Compound, Symmetry, Case, Method, Remark, Result, experiment
Y2Ir2Cu, Immm, cell parameters taken from Y2Ir2Ag, PBEsol, -, λ_ep 0.486; electron mean free path at 300 K 5.848 nm, -
MgY2Cu, P4/mmm, cell parameters taken from MgY2Ag, HISS, -, DOS within ~0.2 eV of E_F 0.673 states/eV per atom; mean magnitude of the group velocity on the Fermi surface 4.564 10⁵ m/s, -
CeOsSi3, I4mm, -, optB86b-vdW, -, atomic volume 17.6 Å³ per atom, -
Co2MnNiB2, Fmm2, -, r²SCAN, without LO-TO splitting, highest phonon wavenumber at q = 0 (without LO–TO splitting) 575 1/cm, -
CdZn4O5, R3m, -, PBEsol, doubtful: the gap is so narrow that the bands may be crossed or inverted, calculated band gap 0.14 eV, -
Fe2P, I4/mcm, -, SOGGA, -, DOS within ~0.2 eV of E_F 0.493 states/eV per atom; degree of spin polarisation around E_F -11.41 %; largest atomic spin magnetic moment 1.430 μ_B, "Fe2P (P-62m): ordered moment 1.7 μB (single crystal, for Fe, 77 K, polarized neutron diffraction at liquid-nitrogen temperature)"
V4GePN2, P-6m2, -, PET-OMat-S (machine-learned potential), -, frequency of the lowest Γ-point optical mode (negative values denote imaginary frequencies) 113.4 1/cm, -
Li9NSe3, Pm-3m, -, r²SCAN, -, atomic volume 14.1 Å³ per atom, -
ZnInAlSe3S, P1, -, DD-RSH-CAM, -, calculated band gap 3.06 eV, -
Ga2N, P63mc, -, PET-OMAD-S (machine-learned potential), without LO-TO splitting, highest phonon wavenumber at q = 0 (without LO–TO splitting) 337 1/cm, -
HfSeH2, R3m, -, TM, -, formation energy from the elements -0.86 eV atom⁻¹, -
Ag3Sb, Pmmn, "biaxially strained by +2.25% in the (010) plane, cell otherwise fixed", r²SCAN, -, DOS within ~0.2 eV of E_F 0.196 states/eV per atom; energy relative to the unstrained structure 10.20 meV atom⁻¹; average in-plane stress (tensile positive) 3.511 GPa, -